Simulation summary

- orthorhombic ZnGeN2: CHGNet 0.3.0 (machine-learned potential) V/N 11.7 Å3/atom [expt.: volume = 11.40 Å³/atom (diffraction)]
- ReMoNb2Te8 (P3m1): rVV10 formation energy -0.16 eV/atom
- C6H2F4O2 (P21/c): r2SCAN+D3(BJ) cell length a 6.545 Å, ρ 2.079 g/cm3, mean nearest-neighbour (NN) spacing 1.240 Å, β (conventional cell) 109.1 degrees
- ordered Al0.5In0.5N (P3m1): LDA B0 167 GPa
- Ga2TeSe2 (P1), +2.4% (001) biaxial strain: PBEsol+D3(BJ) computed Eg (direct) 1.027 eV
- CS2 (Pbcn): HSE06+D3 (remark: doubtful) electron effective mass m* 1.52 m_e
- PtN2 (Pa-3): PET-MAD-S 1.6 (machine-learned potential) V/N 9.4 Å3/atom
- BiSrCs (P4/nmm): PBEsol+D3(BJ) electron effective mass m* 0.16 m_e
- Mg3SrSiN4 (Cm): PBEsol V/N 12.6 Å3/atom [expt.: Mg3SrSiN4 (I41/a): volume = 12.40 Å³/atom (293 K, diffraction)]
- MoTaSnS6 (P3m1), under 3 GPa: rev-vdW-DF2 mean density of states in a window of roughly ±0.2 eV centred on EF 0.329 states/eV per atom
- In3ScS6 (R-3), +1% (10-10) biaxial strain: r2SCAN electron effective mass m* 0.18 m_e
- Cd4MgSTe4 (I-4m2), same cell size and shape as MgHg4STe4: HSE06 computed energy band gap 1.81 eV
- Cu3Co2Zr3 (P-62m), -2.25% axial strain along [0001] at fixed cross-section: MS-PBEl mean density of states in a window of roughly ±0.2 eV centred on EF 0.831 states/eV per atom
- SnC2O4 (C2/c): r2SCAN+rVV10 cell length a 10.25 Å, unit cell dimension b 5.391 Å, c lattice constant 8.094 Å, ρ 3.722 g/cm3, mean nearest-neighbour (NN) spacing 1.398 Å, β (conventional cell) 124.5 degrees [expt.: a = 10.33, b = 5.48, c = 8.2 Å (powder X-ray diffraction, on the paper's own axes)]
- HfCa2O4 (I4/mmm): RPA@r2SCAN formation energy -3.38 eV/atom
- AlBNSb (P3m1): PBEsol mean density of states in a window of roughly ±0.4 eV centred on EF 0.157 states/eV per atom